{"compound": "rhombohedral VHSeS", "space_group": "R3m", "method": "r²SCAN+rVV10 shifted to the HSE06 gap", "refractive index n (λ → ∞)": 3.52, "ε_∞": 12.4, "optical constant n at 589 nm": 4.18, "double refraction at long wavelengths": 0.542, "birefringence at 589 nm": 0.892, "lowest photon energy with direct absorption coefficient α_dir ≥ 1 μm⁻¹ [eV]": 2.41}
{"compound": "orthorhombic Bi24V2O41", "space_group": "P222", "method": "r²SCAN shifted to the HSE06 gap", "refractive index n (λ → ∞)": 2.33, "ε_∞": 5.44, "optical constant n at 589 nm": 2.44, "double refraction at long wavelengths": 0.036, "birefringence at 589 nm": 0.048, "Abbe value": 17}
{"compound": "trigonal La3Al2CrO9", "space_group": "P-3m1", "method": "r²SCAN+U shifted to the HSE06 gap", "refractive index n (λ → ∞)": 2.10, "ε_∞": 4.40, "optical constant n at 589 nm": 2.14, "double refraction at long wavelengths": 0.001, "birefringence at 589 nm": 0.002, "Abbe value": 38}
{"compound": "Li3AlSiO5", "space_group": "Pna21", "method": "r²SCAN shifted to the HSE06 gap", "refractive index n (λ → ∞)": 1.59, "ε_∞": 2.51, "optical constant n at 589 nm": 1.60, "double refraction at long wavelengths": 0.006, "birefringence at 589 nm": 0.007, "Abbe value": 74}
{"compound": "tetragonal Na3I2Br", "space_group": "I4/mmm", "method": "r²SCAN shifted to the HSE06 gap+SOC", "refractive index n (λ → ∞)": 1.80, "ε_∞": 3.24, "optical constant n at 589 nm": 1.84, "double refraction at long wavelengths": 0.002, "birefringence at 589 nm": 0.002, "Abbe value": 27}
{"compound": "triclinic (NH4)2PO2NH2S", "space_group": "P-1", "method": "r²SCAN+rVV10 shifted to the HSE06 gap", "refractive index n (λ → ∞)": 1.66, "ε_∞": 2.75, "optical constant n at 589 nm": 1.68, "double refraction at long wavelengths": 0.083, "birefringence at 589 nm": 0.092, "Abbe value": 44}
{"compound": "triclinic Ba2(HF2)(PF6)F2", "space_group": "P-1", "method": "r²SCAN shifted to the HSE06 gap", "refractive index n (λ → ∞)": 1.45, "ε_∞": 2.09, "optical constant n at 589 nm": 1.45, "double refraction at long wavelengths": 0.037, "birefringence at 589 nm": 0.038, "Abbe value": 110}
{"compound": "monoclinic Na3PaSn2S6", "space_group": "C2/m", "method": "r²SCAN shifted to the HSE06 gap", "refractive index n (λ → ∞)": 2.58, "ε_∞": 6.66, "optical constant n at 589 nm": 2.84, "double refraction at long wavelengths": 0.341, "birefringence at 589 nm": 0.492, "lowest photon energy with direct absorption coefficient α_dir ≥ 1 μm⁻¹ [eV]": 2.44}
{"compound": "orthorhombic Li3AtCl2", "space_group": "Imm2", "method": "r²SCAN shifted to the HSE06 gap", "refractive index n (λ → ∞)": 1.76, "ε_∞": 3.08, "optical constant n at 589 nm": 1.79, "double refraction at long wavelengths": 0.015, "birefringence at 589 nm": 0.019, "Abbe value": 29}
{"compound": "C5H2S4", "space_group": "P212121", "method": "r²SCAN+rVV10 shifted to the HSE06 gap", "refractive index n (λ → ∞)": 2.19, "ε_∞": 4.80, "optical constant n at 589 nm": 2.39, "double refraction at long wavelengths": 0.776, "birefringence at 589 nm": 1.053, "lowest photon energy with direct absorption coefficient α_dir ≥ 1 μm⁻¹ [eV]": 2.82}
{"compound": "orthorhombic LiTl2CuSe2", "space_group": "Ibam", "method": "r²SCAN+rVV10 shifted to the HSE06 gap", "refractive index n (λ → ∞)": 3.20, "ε_∞": 10.3, "optical constant n at 589 nm": 4.17, "double refraction at long wavelengths": 0.205, "birefringence at 589 nm": 0.492, "lowest photon energy with direct absorption coefficient α_dir ≥ 1 μm⁻¹ [eV]": 1.55}
{"compound": "orthorhombic ZnCoPu2O8", "space_group": "Cmmm", "method": "r²SCAN+U shifted to the HSE06 gap", "refractive index n (λ → ∞)": 2.69, "ε_∞": 7.22, "double refraction at long wavelengths": 0.929, "birefringence at 589 nm": 0.898, "lowest photon energy with direct absorption coefficient α_dir ≥ 1 μm⁻¹ [eV]": 1.99, "computed absorption onset relative to the band gap [eV]": 0.10}
{"compound": "rhombohedral lanthanum sesquisulfide", "space_group": "R-3c", "observed": "La2S3 (γ, Th3P4-defect structure, I-43d): refractive index = 2.8 (at 550 nm), electronic permittivity = 7", "method": "r²SCAN+rVV10 shifted to the HSE06 gap", "refractive index n (λ → ∞)": 2.33, "ε_∞": 5.41, "optical constant n at 589 nm": 2.45, "double refraction at long wavelengths": 0.049, "birefringence at 589 nm": 0.055, "Abbe value": 14}
{"compound": "monoclinic Sr2HgO2Br2", "space_group": "C2/m", "method": "r²SCAN shifted to the HSE06 gap", "refractive index n (λ → ∞)": 1.91, "ε_∞": 3.64, "optical constant n at 589 nm": 1.95, "double refraction at long wavelengths": 0.082, "birefringence at 589 nm": 0.090, "Abbe value": 32}
{"compound": "monoclinic rubidium chlorochromate", "space_group": "P21/c", "method": "r²SCAN shifted to the HSE06 gap", "refractive index n (λ → ∞)": 1.83, "ε_∞": 3.34, "optical constant n at 589 nm": 1.88, "double refraction at long wavelengths": 0.065, "birefringence at 589 nm": 0.071, "Abbe value": 21}
{"compound": "monoclinic Rb2LiLa(BO3)2", "space_group": "P21/c", "method": "r²SCAN shifted to the HSE06 gap", "refractive index n (λ → ∞)": 1.66, "ε_∞": 2.74, "optical constant n at 589 nm": 1.67, "double refraction at long wavelengths": 0.020, "birefringence at 589 nm": 0.021, "Abbe value": 57}
{"compound": "rhombohedral AIS", "space_group": "R3m", "observed": "AgInS2 (chalcopyrite, I-42d): refractive index = 2.5", "method": "r²SCAN shifted to the HSE06 gap", "refractive index n (λ → ∞)": 2.66, "ε_∞": 7.05, "optical constant n at 589 nm": 2.95, "double refraction at long wavelengths": 0.106, "birefringence at 589 nm": 0.196, "lowest photon energy with direct absorption coefficient α_dir ≥ 1 μm⁻¹ [eV]": 1.82}
{"compound": "Li2AgF6", "space_group": "P42/mnm", "method": "r²SCAN shifted to the HSE06 gap", "refractive index n (λ → ∞)": 2.03, "ε_∞": 4.12, "optical constant n at 589 nm": 2.47, "double refraction at long wavelengths": 0.091, "birefringence at 589 nm": 0.520, "lowest photon energy with direct absorption coefficient α_dir ≥ 1 μm⁻¹ [eV]": 2.46}
{"compound": "monoclinic K3Np2PuSe6", "space_group": "C2/m", "method": "r²SCAN+rVV10 shifted to the HSE06 gap", "refractive index n (λ → ∞)": 2.40, "ε_∞": 5.77, "optical constant n at 589 nm": 2.51, "double refraction at long wavelengths": 0.421, "birefringence at 589 nm": 0.630, "lowest photon energy with direct absorption coefficient α_dir ≥ 1 μm⁻¹ [eV]": 1.77}
{"compound": "SrCr2SnO6", "space_group": "R3", "method": "r²SCAN+U shifted to the HSE06 gap", "refractive index n (λ → ∞)": 2.10, "ε_∞": 4.42, "optical constant n at 589 nm": 2.16, "double refraction at long wavelengths": 0.038, "birefringence at 589 nm": 0.039, "Abbe value": 26}
{"compound": "tetragonal AgNiRhF6", "space_group": "P42nm", "method": "r²SCAN+U shifted to the HSE06 gap", "refractive index n (λ → ∞)": 1.82, "ε_∞": 3.30, "optical constant n at 589 nm": 1.93, "double refraction at long wavelengths": 0.029, "birefringence at 589 nm": 0.071, "Abbe value": 6.0}
{"compound": "GeTe", "space_group": "Pmmn", "observed": "GeTe (R3m): electronic permittivity = 35 (2e+20 carriers per cm³, p-type); GeTe (distorted rock-salt, R3m): refractive index = 6 (electronic part, low-frequency (long-wavelength) limit)", "method": "r²SCAN+rVV10 shifted to the HSE06 gap", "refractive index n (λ → ∞)": 7.16, "ε_∞": 51.2, "optical constant n at 589 nm": 4.43, "double refraction at long wavelengths": 2.020, "birefringence at 589 nm": 3.127, "lowest photon energy with direct absorption coefficient α_dir ≥ 1 μm⁻¹ [eV]": 0.58}
{"compound": "orthorhombic barium titanium sulfide", "space_group": "Cmc21", "observed": "BaTiS3 (P63/mmc): refractive index = 2.61 (in the basal plane, polarised FTIR with ellipsometry); BaTiS3 (P63cm): size of the birefringence = 0.8 (at 4000 nm, polarised FTIR reflectance with ellipsometry)", "method": "r²SCAN shifted to the HSE06 gap", "refractive index n (λ → ∞)": 2.97, "ε_∞": 8.79, "optical constant n at 589 nm": 2.78, "double refraction at long wavelengths": 0.530, "birefringence at 589 nm": 0.603, "lowest photon energy with direct absorption coefficient α_dir ≥ 1 μm⁻¹ [eV]": 1.26}
{"compound": "monoclinic C6H4Cl3CsN2O3", "space_group": "P21/m", "method": "r²SCAN+rVV10 shifted to the HSE06 gap", "refractive index n (λ → ∞)": 1.77, "ε_∞": 3.14, "optical constant n at 589 nm": 1.81, "double refraction at long wavelengths": 0.262, "birefringence at 589 nm": 0.296, "Abbe value": 25}
{"compound": "orthorhombic SrLaCuSe3", "space_group": "Cmcm", "method": "r²SCAN+rVV10 shifted to the HSE06 gap", "refractive index n (λ → ∞)": 2.55, "ε_∞": 6.48, "optical constant n at 589 nm": 2.76, "double refraction at long wavelengths": 0.077, "birefringence at 589 nm": 0.080, "lowest photon energy with direct absorption coefficient α_dir ≥ 1 μm⁻¹ [eV]": 2.57}
{"compound": "monoclinic NaAg(CN)2", "space_group": "C2/c", "method": "r²SCAN shifted to the HSE06 gap", "refractive index n (λ → ∞)": 1.77, "ε_∞": 3.13, "optical constant n at 589 nm": 1.83, "double refraction at long wavelengths": 0.220, "birefringence at 589 nm": 0.195, "Abbe value": 17}
{"compound": "orthorhombic Ba2HoInS5", "space_group": "Cmc21", "method": "r²SCAN+rVV10 shifted to the HSE06 gap", "refractive index n (λ → ∞)": 2.31, "ε_∞": 5.35, "optical constant n at 589 nm": 2.43, "double refraction at long wavelengths": 0.041, "birefringence at 589 nm": 0.052, "lowest photon energy with direct absorption coefficient α_dir ≥ 1 μm⁻¹ [eV]": 2.84}
{"compound": "NaAs4O6At", "space_group": "P6/mmm", "method": "r²SCAN+rVV10 shifted to the HSE06 gap", "refractive index n (λ → ∞)": 2.14, "ε_∞": 4.56, "optical constant n at 589 nm": 2.24, "double refraction at long wavelengths": 0.164, "birefringence at 589 nm": 0.202, "Abbe value": 15}
{"compound": "monoclinic BiMgF5", "space_group": "P21/c", "method": "r²SCAN shifted to the HSE06 gap", "refractive index n (λ → ∞)": 1.59, "ε_∞": 2.54, "optical constant n at 589 nm": 1.61, "double refraction at long wavelengths": 0.030, "birefringence at 589 nm": 0.031, "Abbe value": 50}
{"compound": "tetragonal Na2ZnSiTe4", "space_group": "I-42m", "method": "r²SCAN+rVV10 shifted to the HSE06 gap", "refractive index n (λ → ∞)": 2.79, "ε_∞": 7.79, "optical constant n at 589 nm": 3.19, "double refraction at long wavelengths": 0.313, "birefringence at 589 nm": 0.442, "lowest photon energy with direct absorption coefficient α_dir ≥ 1 μm⁻¹ [eV]": 2.03}
{"compound": "monoclinic Cs5H4Br", "space_group": "C2/m", "method": "r²SCAN+rVV10 shifted to the HSE06 gap", "refractive index n (λ → ∞)": 1.68, "ε_∞": 2.82, "optical constant n at 589 nm": 1.72, "double refraction at long wavelengths": 0.005, "birefringence at 589 nm": 0.006, "Abbe value": 19}
{"compound": "triclinic C10H11Br3N4NiO", "space_group": "P-1", "method": "r²SCAN+rVV10 shifted to the HSE06 gap", "refractive index n (λ → ∞)": 1.79, "ε_∞": 3.19, "optical constant n at 589 nm": 1.83, "double refraction at long wavelengths": 0.307, "birefringence at 589 nm": 0.342, "Abbe value": 24}